First-principles data

LiSbTe2 [R-3m] | DFT-PBEsol | cell volume per atom: 27.3 Å³/atom
CoNiGeSi [Pmm2] | DFT-PBE | cell volume per atom: 12.3 Å³/atom
ZrRu2N3 [P-3m1] | PET-OMat-S (machine-learned potential) | cell volume per atom: 10.4 Å³/atom
calcite-type ScBO3 | PET-OMat-S (machine-learned potential) | cell volume per atom: 10.3 Å³/atom; vs lab value: volume 9.93 Å³/atom (diffraction)
Ba2Sc2CAs2 [P-6m2] | DFT-PBEsol | cell volume per atom: 26.5 Å³/atom
B2Al3N5 [R3m] | DFT-PBEsol | cell volume per atom: 8.7 Å³/atom
Bi2Cr4O9 [Pbam] | PBE+U | cell volume per atom: 13.8 Å³/atom
Pd5CoSi2Ge [Amm2] | DFT-PBEsol | cell volume per atom: 13.7 Å³/atom